Bi8AuPd [#21] ((100) in-plane biaxial strain of -1%) was studied in rev-vdW-DF2, where its density of states within about 0.2 eV of the Fermi energy equals 0.577 states/eV per atom.
Within DFT (PBE), GaTaCGe [P3m1] (-2% biaxial strain in the (0001) plane) is found to have a density of states within about 0.2 eV of the Fermi energy of 0.407 states/eV per atom, a strain-induced change in total energy of 9.759 meV per atom and an average in-plane stress (tensile positive) of -4.413 GPa.
InBSH4 [F-43m] was studied in r2SCAN meta-GGA, where its density of states within about 0.2 eV of the Fermi energy equals 0.072 states/eV per atom.
Within PBE+D3, RbC8 [#191] is found to have a density of states within about 0.2 eV of the Fermi energy of 0.237 states/eV per atom, a Voigt–Reuss–Hill shear modulus of 67.27 GPa, a Hill Young's modulus E_H of 162.6 GPa, an elastic constant C11 of 585.8 GPa, an elastic constant C12 of 77.17 GPa and an elastic constant C13 of 13.33 GPa.
Within LAK, NbFeSr2O6 [#123] is found to have a density of states within about 0.2 eV of the Fermi energy of 0.099 states/eV per atom, a degree of spin polarisation around E_F of -36.17 % and a maximum site-projected spin moment of 4.138 Bohr magnetons.
Within DFT (PBE), full-Heusler SnMnNi2 ((111) in-plane biaxial strain of -0.75%) is found to have a density of states within about 0.2 eV of the Fermi energy of 0.622 states/eV per atom, an average Fermi velocity of 4.644 10⁵ m/s, a degree of spin polarisation around E_F of -28.59 % and a maximum site-projected spin moment of 3.836 Bohr magnetons.
Within DFT (PBE), WK2Cl6 [#225] ((001) in-plane biaxial strain of +1%) is found to have a density of states within about 0.2 eV of the Fermi energy of 1.253 states/eV per atom, a strain-induced change in total energy of 0.230 meV per atom and an average in-plane stress (tensile positive) of 0.171 GPa.
Within DFT (PBEsol), PtTiSe2Te2 [#164] (at a pressure of 1 GPa) is found to have a density of states within about 0.2 eV of the Fermi energy of 0.645 states/eV per atom and a maximum site-projected spin moment of 0.000 Bohr magnetons.
B1 TaC was studied in DFT (PBEsol), where its density of states within about 0.2 eV of the Fermi energy equals 0.312 states/eV per atom, its average Fermi velocity equals 9.611 10⁵ m/s, its Voigt–Reuss–Hill shear modulus equals 231.6 GPa, its Hill Young's modulus E_H equals 567.8 GPa, its elastic constant C11 equals 779.6 GPa and its elastic constant C12 equals 128.3 GPa. Experiment gives it a shear modulus of 220 GPa (B1, 300 K), a Young's modulus of 487 GPa (nanoindentation), a C11 of 595 GPa (B1, single crystal, ultrasonics) and a C12 of 150 GPa (B1, single crystal, neutron data).
Bi2RuAlO6 [Fm-3m] (at 8 GPa) was studied in r2SCAN meta-GGA, where its density of states within about 0.2 eV of the Fermi energy equals 0.300 states/eV per atom and its degree of spin polarisation around E_F equals -86.60 %.
Cd3SiS [#156] (using the Ca3SiS cell parameters) was studied in revPBE, where its density of states within about 0.2 eV of the Fermi energy equals 0.273 states/eV per atom.
Cu2ThGe2 [#129] was studied in DFT (PBEsol), where its density of states within about 0.2 eV of the Fermi energy equals 0.300 states/eV per atom, its Voigt–Reuss–Hill shear modulus equals 54.09 GPa, its Hill Young's modulus E_H equals 142.3 GPa, its elastic constant C11 equals 188.2 GPa, its elastic constant C12 equals 81.88 GPa and its elastic constant C13 equals 113.0 GPa.